* Sn$_3$Rh$_2$RuMg$_3$(10$\bar{1}$0) surface (space group P$\bar{6}$2m), 6.5 Å thick: r2SCAN meta-GGA workfunction 4.22 eV
* In$_8$Sr(100) surface (space group I4/mmm), 19.6 Å thick: r2SCAN meta-GGA (remark: doubtful: the cells may differ in a second way, such as a distortion that only some of them made, so their differences needn't come from the stated change) height difference between the highest and lowest nuclei in the film 19.41 Å
* Cs2NiCl5 (space group I4mm): r2SCAN+rVV10 average electron effective mass 2.57 m₀
* Cr2B (space group Fddd): PET-OMat-S (machine-learned potential) volume 9.4 Å³/atom [expt.: Cr2B (I4/mcm): volume = 9.67 Å³/atom (diffraction)]
* AlInSe$_2$ (space group R3m), point defect $\mathrm{Se_{Al}}^{×}$, periodic cell with 28 atoms: DFT (PBEsol) average outward movement of the atoms coordinating the defect site 0.098 Å, maximum host-atom displacement 0.168 Å
* L12 Cu$_3$Au (space group Pm$\bar{3}$m), point defect $\mathrm{Sb_{Au}}$, on 1 of 8 sublattice sites: GAM electronic DOS in a window of about ±0.4 eV centered on the Fermi energy 0.279 states/eV per atom
* HgCd$_3$O$_4$(110) surface (space group Pmn2$_1$), 9.6 Å thick: HISS valence band maximum below the vacuum level 7.20 eV
* Cr$_2$Zr$_3$N$_5$ (space group C2/m): PET-OMat-S (machine-learned potential) incompressibility 233 GPa